{"compound": "B1 SeSr", "method": "PBEsol", "shear modulus (VRH average) [GPa]": 29.28, "Hill-averaged Young's modulus [GPa]": 72.34, "elastic stiffness coefficient c11 [GPa]": 107.0, "elastic stiffness coefficient c12 [GPa]": 14.83, "elastic stiffness coefficient c44 [GPa]": 21.42, "νH": 0.235}
{"compound": "monoclinic Al3AsPSb", "space_group": "Cm", "system": "under +2.25% shear between [010] and [001]", "method": "r2SCAN+SOC", "calculated lowest direct bandgap [eV]": 1.125}
{"compound": "tetragonal BiCa2OSbSr2", "space_group": "I4mm", "system": "+2% [001] uniaxial strain", "method": "PBEsol", "remark": "doubtful: two programs disagree under PBEsol", "one-third of the trace of the high-frequency dielectric tensor": 9.578, "directionally averaged long-wavelength refractive index": 3.095}
{"compound": "rhombohedral Al2BGa4P7", "space_group": "R3m", "method": "PBEsol", "transverse elastic wave velocity in the polycrystal [km/s]": 3.876, "elastic Debye temperature θD [K]": 480.7}
{"compound": "tetragonal Au4In3", "space_group": "I4/mmm", "method": "HSE06", "calculated band-gap energy [eV]": 0.00}
{"compound": "tetragonal AlPt2Ta", "space_group": "P4/mmm", "method": "vdW-DF3-opt1", "average volume per atom [Å³/atom]": 15.2}
{"compound": "MoZn3", "space_group": "Pmm2", "system": "on the lattice of MoPd3", "method": "HSE06", "D(E) averaged from about 0.2 eV below to about 0.2 eV above EF [states/eV per atom]": 0.263, "mean magnitude of the group velocity on the Fermi surface [10⁵ m/s]": 4.663}
{"compound": "rhombohedral PbSSeSn", "space_group": "R3m", "system": "at a pressure of 0.5 GPa", "method": "CAM-B3LYP", "remark": "doubtful: it relaxed to a cell whose proportions differ from the given one's by over 8%", "calculated band-gap energy [eV]": 3.05}
{"compound": "triclinic Cl4PbSn", "space_group": "P-1", "method": "HSE06", "calculated lowest direct bandgap [eV]": 3.959}
{"compound": "monoclinic Al8CaCdO14", "space_group": "C2", "method": "r2SCAN+D4", "average volume per atom [Å³/atom]": 12.2}
{"compound": "tetragonal MoO4Zn", "space_group": "I4_1/a", "system": "at a pressure of 4 GPa", "lab value": "MoO4Zn (P-1) at ambient pressure: volume 14.27 Å³/atom (diffraction)", "method": "PBEsol+U", "average volume per atom [Å³/atom]": 10.2}
{"compound": "rhombohedral ordered Mg0.6Zn0.4O", "space_group": "R-3m", "system": "at a pressure of 4 GPa", "method": "PBEsol", "average volume per atom [Å³/atom]": 9.3}
{"compound": "trigonal BaF6NiZn", "space_group": "P312", "method": "LDA", "magnetic moment [Bohr magnetons per atom]": 0.22}
{"compound": "HfTiRh6", "space_group": "P4/mmm", "method": "r2SCAN", "D(E) averaged from about 0.2 eV below to about 0.2 eV above EF [states/eV per atom]": 0.848}
{"compound": "trigonal ordered PtS0.5SeTe0.5", "space_group": "P3m1", "method": "r2SCAN+rVV10", "min. optical phonon freq. at Γ (imag. as negative) [cm^-1]": 24.58}
{"compound": "orthorhombic AuKO2", "space_group": "Cmcm", "system": "under biaxial strain of -0.75% in the (001) plane", "method": "HSE06+BSE", "binding energy Eb of the lowest-energy direct exciton [eV]": 2.267}
{"compound": "β-ErH2", "space_group": "Fm-3m", "system": "+1% biaxial strain in the (110) plane", "method": "r2SCAN", "calculated band-gap energy [eV]": 0.00}
{"compound": "Ag7Pt", "space_group": "Fm-3m", "method": "LDA+SOC", "remark": "doubtful: it includes the strain energy of another functional's geometry", "formation energy [eV/atom]": 0.02}
{"compound": "monoclinic ordered Mg0.25Cd0.75Se", "space_group": "Cm", "method": "PBEsol", "average volume per atom [Å³/atom]": 27.7}
{"compound": "cubic GaNi2Zn", "space_group": "Fm-3m", "method": "N12", "average volume per atom [Å³/atom]": 11.7}
{"compound": "monoclinic Cu2HgSSe2SnTe", "space_group": "Cm", "method": "r2SCAN", "D(E) averaged from about 0.4 eV below to about 0.4 eV above EF [states/eV per atom]": 0.122, "maximum zone-centre vibrational frequency of the computational cell [cm^-1]": 303.5, "mixing energy relative to Cu2HgSnSe3Te and Cu2HgSnS3Te in the Cm structure [meV/atom]": -3.723}
{"compound": "LaAg2GaS4", "space_group": "I-4", "method": "HSE12s", "elastic Debye temperature θD [K]": 169.7}
{"compound": "monoclinic CaN6Sr2Zr3", "space_group": "C2/m", "method": "PET-OMat-S (machine-learned potential)", "formation energy [eV/atom]": -1.44}
{"compound": "cubic BaO", "space_group": "F-43m", "lab value": "BaO (Fm-3m): exciton binding energy 56 meV, or 0.056 eV, refractive index 1.98 (at 589 nm, made by fusion)", "method": "HSE06+BSE", "binding energy Eb of the lowest-energy direct exciton [eV]": 0.625, "energy of the lowest optically active exciton [eV]": 4.069, "index of refraction n at a wavelength of 589 nm accounting for electron-hole attraction": 2.098}
{"compound": "Tl2PdHgBr6", "space_group": "C2/m", "method": "r2SCAN", "theoretical density [g/cm3]": 5.965, "average nearest-neighbor distance [Å]": 2.626, "lattice parameter along the a axis [Å]": 12.05, "length of lattice vector b [Å]": 7.320, "unit-cell edge length c [Å]": 8.453, "β (conventional cell) [°]": 116.8}
{"compound": "tetragonal Cu2ScSi2", "space_group": "I4/mmm", "method": "r2SCAN", "average volume per atom [Å³/atom]": 14.5}
{"compound": "tetragonal At2Cl2Cs2Pb", "space_group": "I4/mmm", "system": "at a pressure of 1.5 GPa", "method": "HSE06", "average volume per atom [Å³/atom]": 42.4}
{"compound": "Mg2AlNbO6", "space_group": "Fm-3m", "method": "r2SCAN", "average volume per atom [Å³/atom]": 10.8}
{"compound": "rhombohedral As4B3In4Sb3", "space_group": "R3m", "method": "PBEsol", "theoretical density [g/cm3]": 6.062, "average nearest-neighbor distance [Å]": 2.366, "lattice parameter along the a axis [Å]": 3.669, "unit-cell edge length c [Å]": 81.54, "average nearest-neighbor distance at the 4-coordinate B site [Å]": 2.196}
{"compound": "orthorhombic Br4Cl4Cs3Fr", "space_group": "Amm2", "method": "HSE06", "electron band mass [m₀]": 1.24}
{"compound": "trigonal HgMgSe3Zn", "space_group": "P3m1", "system": "under biaxial strain of -1% in the (11-20) plane", "method": "PET-MAD-S 1.6 (machine-learned potential)", "average volume per atom [Å³/atom]": 25.9}
{"compound": "In2GaSe3", "space_group": "C2/m", "method": "rVV10", "electron band mass [m₀]": 0.12}